First-principles data

formula & space group & system & theory & remark & result & observed \\
\hline
Ti$_4$MoC$_5$ & R$\bar{3}$m, no. 166 & - & PBEsol & doubtful: it includes the strain energy of another functional's geometry & formation energy -0.8 eV/atom & - \\
TiVN2 & R-3m & - & PBEsol & - & formation energy -1.6 eV/atom & - \\
HfSnTe4 & I-4 & - & MACE-MPA-0 (machine-learned potential) & - & elastic constant C44 7.48 GPa; Poisson's ratio (Hill average) 0.227; longitudinal speed of sound in a polycrystal 1.823 km/s; transverse speed of sound in a polycrystal 1.083 km/s; elastic Debye temperature 104.8 K & - \\
TiPtSiGe & Pmc2$_1$, no. 26 & +3% biaxial strain in the (001) plane & PET-OMAD-S (machine-learned potential) & doubtful: it relaxed to a cell whose proportions differ from the given one's by over 8% & volume 16 Å³/atom & - \\
PbZnHgTe$_3$ & Imm2, no. 44 & - & PBEsol+D3 & - & theoretical band gap 0.5 eV & - \\
ZrCl4 & P2/c & at 2 GPa & PET-MAD-S 1.6+D3(BJ) (machine-learned potential) & - & volume 25 Å³/atom & ZrCl4 (P2/c) at ambient pressure: volume 27.82 Å³/atom (diffraction) \\
MgAl2S2Se2 & C2 & - & PBEsol & - & volume 23 Å³/atom & - \\
Pb2ZrTiO6 & P4/mmm & started as Cmmm & AM05 & doubtful: it includes the strain energy of another functional's geometry & formation energy -2.5 eV/atom & - \\
Sn$_3$S$_5$Se & P3m1, no. 156 & - & PET-OMat-S+D3(BJ) (machine-learned potential) & - & bulk modulus 37 GPa & - \\
In$_2$Ga$_3$AsN$_4$ & P1, no. 1 & +2.4% uniaxial strain along [001], other dimensions held & GFN1-xTB (tight binding) & - & energy relative to the unstrained cell 3.887 meV/atom; uniaxial stress, positive in tension 3.228 GPa & - \\
ordered Sn$_{0.5}$Si$_{0.5}$O$_2$ & Cc, no. 9 & - & r2SCAN & - & lattice constant a 9.656 Å; lattice constant b 5.031 Å; lattice constant c 8.874 Å; density 3.580 g/cm³; mean distance to the nearest neighbour 1.670 Å; β of the conventional cell 114.9 ° & - \\
zincblende SnSb & - & - & PBE & - & density 4.836 g/cm³; mean distance to the nearest neighbour 2.993 Å; lattice constant a 6.912 Å; shortest distance from Sn to another atom 2.993 Å & SnSb (phase not stated): density 6.94 g/cm³ \\
In$_6$PtGe$_2$O$_9$ & Fm$\bar{3}$m, no. 225 & +0.5% biaxial strain in the (001) plane & PBE & - & energy relative to the unstrained cell 0.209 meV/atom; mean in-plane stress, positive in tension 0.717 GPa & - \\
VMnP & P4/nmm & +3% biaxial strain in the (110) plane, other dimensions held & PBE & doubtful & magnetic moment 0.4 μB/atom & - \\
ordered W$_{0.25}$Mo$_{0.75}$N & P6$_3$mc, no. 186 & -1% biaxial strain in the (0001) plane & WC & - & density of states within about 0.4 eV of the Fermi level 0.399 states/eV per atom & - \\
Mg$_3$FeSi$_2$O$_8$ & Pmc2$_1$, no. 26 & +2% biaxial strain in the (001) plane & PBEsol0 & - & magnetic moment 0.3 μB/atom & - \\
In2GaAlN4 & Cm & +1.5% uniaxial strain along [100], other dimensions held & PET-OMat-S (machine-learned potential) & - & energy relative to the unstrained cell 2.869 meV/atom; uniaxial stress, positive in tension 4.475 GPa & - \\
CuGaBr$_4$ & C2/m, no. 12 & +0.5% uniaxial strain along [010] & PBE+D3(BJ) & doubtful & lattice constant a 12.40 Å; mean transverse strain -0.480 % & - \\
W2MoO9 & Cmmm & +1% biaxial strain in the (010) plane & PBE & - & theoretical band gap 0.3 eV & - \\
Pb2HfTiO6 & P4/mmm & - & vdW-DF2 & doubtful & hole mass (harmonic mean over directions) 0.461 m_e & - \\
Ca$_2$SiCO$_6$ & R32, no. 155 & - & SevenNet-l3i5 (machine-learned potential) & - & lowest optical phonon at the zone centre (negative if imaginary) 120.2 cm⁻¹ & - \\
rutile GeO$_2$ & - & started as Pnnm & PBE & - & energy relative to the Pbcn structure -37.10 meV/atom & - \\
Y4HfZrSi2O14 & Cm & - & LDA & - & theoretical band gap 4.6 eV & - \\
Al2AsSb & R3m & -1.6% biaxial strain in the (0001) plane & PET-OMat-S+D3(BJ) (machine-learned potential) & without LO-TO splitting & highest zone-center phonon 368 cm-1 & - \\
ordered W$_{0.75}$Mo$_{0.25}$O$_3$ & P4mm, no. 99 & -0.75% biaxial strain in the (001) plane & PBEsol & doubtful & energy relative to the unstrained cell 2.383 meV/atom & - \\
CuGa$_5$Se$_8$ & P$\bar{4}$2m, no. 111 & - & WC & - & theoretical smallest direct gap 0.470 eV & - \\
GaBAs$_2$ & R3m, no. 160 & - & PBEsol & - & lowest optical phonon at the zone centre (negative if imaginary) 82.07 cm⁻¹ & - \\
AlNbAs$_2$Br$_2$ & - & atomically thin sheet & PBEsol & - & theoretical band gap 0.5 eV & - \\
Ga$_5$AlP$_5$As & Cm, no. 8 & at 1.5 GPa & LDA & - & volume 20 Å³/atom & - \\
ordered Sn$_{0.125}$Si$_{0.375}$Ge$_{0.5}$ & Pmm2, no. 25 & - & GFN1-xTB (tight binding) & - & theoretical band gap 0.2 eV & - \\
NaCl-type MoN & - & - & PBE & without LO-TO splitting & highest zone-center phonon 129 cm-1 & - \\
ordered Hf$_{0.5}$Zr$_{0.5}$Se$_2$ & P$\bar{3}$m1, no. 164 & - & rev-vdW-DF2 & doubtful: the gap is so narrow that the bands may be inverted & hole mass (harmonic mean over directions) 0.283 m_e & - \\